DFT results

| Compound | Space group | Case | Theory | Calculated energy gap [eV] | expt. |
|---|---|---|---|---|---|
| B₂NAs | No. 115 | under uniaxial strain of +1.6% in the [001] direction | DFT (PBEsol) | 0.0 | - |
| K₃MgCdBiO₆ | No. 5 | using the K₃MgCoBiO₆ cell parameters | hybrid DFT (HSE06) | 3.2 | - |
| corundum V2O3 | R-3c | -3% biaxial strain in the (10-10) plane, other dimensions held | vdW-DF-cx | 0.0 | unstrained V2O3 (C2/c): band gap = 0.6 eV (at an unstated temperature) |
| ordered Sn₀.₅Si₀.₅O₂ | No. 82 | under uniaxial strain of -2.4% in the [100] direction | hybrid DFT (HSE06) | 5.2 | - |
| ordered LiCl₀.₇₅Br₀.₂₅ | No. 221 | - | DD-RSH-CAM | 9.0 | - |
| ordered In₀.₅Ga₀.₅P₀.₅Sb₀.₅ | No. 156 | +6.75% shear deformation between [0001] and [11̄00] | hybrid DFT (HSE06) | 0.5 | - |
| ZnTi₅ | No. 187 | using the MgTi₅ cell parameters | hybrid DFT (HSE06) | 0.0 | - |
| ordered LaSc₀.₅In₀.₅N₂ | No. 123 | - | hybrid DFT (HSE06) | 0.0 | - |